tetragonal ZrCuGe$_2$ (space group P4/nmm) by r²SCAN => lattice constant a 3.789 Å, lattice constant c 9.191 Å, density 7.553 g/cm³, mean distance to the nearest neighbour 2.601 Å
orthorhombic BaO$_2$ (space group Immm) by r²SCAN => static dielectric constant 11.5; vs experimental value: BaO2 (C11, I4/mmm): static permittivity = 10.7 (at 2 MHz)
rhombohedral NbCr$_2$C$_2$ (space group R$\bar{3}$m) by LDA => volume 10.1 Å³ per atom
rhombohedral Mo$_3$S$_5$Se (space group R3) by vdW-DF2 (remark: doubtful) => hole mass (harmonic mean over directions) 1.348 m_e
CaZn3Bi2N6 (space group P1) by HSE => calculated band gap 0.59 eV
monoclinic LaGaSe$_2$ (space group Pm) by MACE-MPA-0 (machine-learned potential) => shear modulus (Hill average) 30.30 GPa, Young's modulus (Hill average) 76.69 GPa, Poisson's ratio (Hill average) 0.265, longitudinal speed of sound in a polycrystal 3.971 km/s, transverse speed of sound in a polycrystal 2.245 km/s, elastic Debye temperature 253.2 K
trigonal B$_6$P$_2$AsSb$_3$ (space group P3m1) by HISS => volume 14.8 Å³ per atom
monoclinic RbCsAg$_3$AuP$_2$ (space group Cm) by N12 (remark: doubtful: it includes the strain energy of another functional's geometry) => formation energy -0.16 eV per atom
orthorhombic CrIr$_5$ (space group Cmmm) by SOGGA => formation energy -0.14 eV per atom
2H-YCuO2 (space group P63/mmc), -1.6% uniaxial strain along [0001] by r2SCAN+D3(BJ)-ATM => energy relative to the unstrained cell 2.718 meV/atom, uniaxial stress, positive in tension -3.541 GPa
trigonal CoNiCuAl$_2$ (space group P3m1), under +3% shear between [0001] and [1$\bar{1}$00] by PET-OMat-S (machine-learned potential) => lowest optical phonon at the zone centre (negative if imaginary) 131.7 cm⁻¹
trigonal ZrTa$_2$Mo$_6$ (space group P$\bar{3}$1m) by LAK => volume 17.5 Å³ per atom
Au2PtIn (space group I4/mmm) by SG4 => density of states within about 0.2 eV of the Fermi level 0.370 states/eV per atom, mean Fermi velocity 9.103 10⁵ m/s
triclinic Na$_2$PtI$_4$Br$_2$ (space group P$\bar{1}$) by rVV10 => bulk modulus 18 GPa
Ba2SiS2Se2 (space group P21/m) by r²SCAN => volume 29.1 Å³ per atom
InVO$_4$-V, +0.75% equibiaxial strain in (100) by r2SCAN+SOC => energy relative to the unstrained cell 0.980 meV/atom, mean in-plane stress, positive in tension 1.898 GPa
monoclinic CaCuF$_4$ (space group P2$_1$/c) by SevenNet-l3i5 (machine-learned potential) => formation energy -2.74 eV per atom
Sn2S3Se (space group Ima2) by GGA-PBEsol => lowest optical phonon at the zone centre (negative if imaginary) 52.96 cm⁻¹, mean lattice thermal conductivity at 300 K 4.783 W/(m K), mean lattice thermal conductivity at 300 K with a single isotope of each element 4.847 W/(m K)
cubic Cs$_2$PdF$_6$ (space group Fm$\bar{3}$m) by GGA-PBEsol => lowest optical phonon at the zone centre (negative if imaginary) 60.10 cm⁻¹
triclinic C$_6$H$_4$ClNO$_2$ (space group P1), at p = 2 GPa by r2SCAN+D3(BJ) => calculated band gap 3.20 eV
cubic PdGaSn (space group F$\bar{4}$3m) by r²SCAN => lattice constant a 6.212 Å, density 8.171 g/cm³, mean distance to the nearest neighbour 2.690 Å, mean distance from Ga to its 4 nearest neighbours 2.690 Å
hexagonal YCuP (space group P$\bar{6}$m2) by GGA-PBEsol => volume 17.0 Å³ per atom
tetragonal VAsO$_5$ (space group P4/nmm) by BEEF-vdW => formation energy -1.71 eV per atom
tetragonal BaTa$_2$O$_6$ (space group P4/mmm) by r2SCANh => calculated band gap 3.50 eV; vs experimental value: BaTa2O6 (orthorhombic): band gap = 4.1 eV
tetragonal IrCu$_2$Zn (space group I4/mmm), same cell size and shape as IrRh$_2$Zn by LDA => density of states within about 0.2 eV of the Fermi level 0.638 states/eV per atom, mean Fermi velocity 3.815 10⁵ m/s
hexagonal CuSn (space group P6/mmm) by AM05 => volume 18.7 Å³ per atom; vs experimental value: CuSn (P63/mmc): volume = 19.33 Å³/atom (diffraction)
trigonal NaPbIrH$_6$ (space group P3m1) by rSCAN => hole mass (harmonic mean over directions) 1.337 m_e
orthorhombic LiTlI$_2$ (space group Cmcm) by r2SCAN+rVV10+SOC (remark: doubtful) => electron effective mass 0.49 electron masses
cubic Pd$_7$Hg (space group Fm$\bar{3}$m) by r²SCAN => density of states within about 0.2 eV of the Fermi level 1.439 states/eV per atom
tetragonal MgLa$_2$YN (space group P4/mmm) by SevenNet-l3i5 (machine-learned potential) (remark: without LO-TO splitting) => highest zone-center phonon 256 cm⁻¹
cubic perovskite SrHfO$_3$, at p = 10 GPa by HSE => volume 13.1 Å³ per atom
trigonal Se (space group P3121) by HSE06+D3(BJ) => calculated band gap 1.62 eV; vs experimental value: band gap = 1.74 eV